BaGd2ZnO5 (Pnma, no. 62) was studied in r2SCAN, where its volume equals 14.3 Å³ per atom. In experiments on it, the volume is 14.36 Å³/atom (diffraction).

Co4In3Sn (R-3m) was studied in r2SCAN, where its volume equals 15.0 Å³ per atom.

stannite Ag2CdGeSe4 (I-42m, no. 121) was studied in r²SCAN+rVV10, where its volume equals 26.0 Å³ per atom.

YPt2Si (Pnma) was studied in r2SCAN, where its volume equals 17.4 Å³ per atom.

CaLaCo4As4 (P4/mmm, no. 123) was studied in r2SCAN, where its volume equals 16.8 Å³ per atom.

Sr2Ge (distrontium germanide) (Pnma, no. 62) was studied in HSE06+D3, where its volume equals 31.6 Å³ per atom. Experimentally, Sr2Ge (Pnma) has a volume of 33.67 Å³/atom (diffraction).

Within r²SCAN+rVV10, NdAsO4 (I41/a) is found to have a volume of 12.6 Å³ per atom.

Within r2SCAN, Ba9In4 (I4/m, no. 87) is found to have a volume of 46.0 Å³ per atom.

Hf3Cu2Ga3 (Cmcm, no. 63) was studied in r2SCAN, where its volume equals 16.5 Å³ per atom.

Ag16Cd7CrSi8O32 (C2, no. 5) was studied in r2SCAN, where its volume equals 13.3 Å³ per atom.

La4NiSi5O18 (P1, no. 1) was studied in r²SCAN0, where its volume equals 14.2 Å³ per atom.

Within r2SCAN, ScMoO4 (C2/m, no. 12) is found to have a volume of 11.5 Å³ per atom.

Within r²SCAN+rVV10, KLi6TaO6 (R-3m, no. 166) is found to have a volume of 9.9 Å³ per atom.

Within r²SCAN+D4, Si2Te (Cmcm, no. 63) is found to have a volume of 26.0 Å³ per atom.

NbW4Si10 (I4/mmm, no. 139) was studied in r2SCAN, where its volume equals 13.6 Å³ per atom.

Within r2SCAN, Zn2InGaO5 (P6_3/mmc, no. 194) is found to have a volume of 11.8 Å³ per atom.

Within HSEsol, MgCd8Zn7Te12Se4 (P1, no. 1) is found to have a volume of 29.5 Å³ per atom.

BeGa2S4 (I-42m, no. 121) was studied in r2SCAN, where its volume equals 19.3 Å³ per atom.

Y3CuO6 (P-1) was studied in r2SCAN, where its volume equals 12.9 Å³ per atom.

Within r2SCAN, RbLiCl2 (Cmcm, no. 63) is found to have a volume of 26.8 Å³ per atom.

Within r2SCAN, Bi15ScO24 (Pm, no. 6) is found to have a volume of 16.8 Å³ per atom.

Bi15SbO24 (P1, no. 1) was studied in r²SCANh, where its volume equals 18.1 Å³ per atom.

Within r²SCAN+rVV10, BaZnIn (Pnma) is found to have a volume of 28.1 Å³ per atom.

Within r2SCAN, Sr7Al12MoO24Se2 (Cm) is found to have a volume of 17.4 Å³ per atom.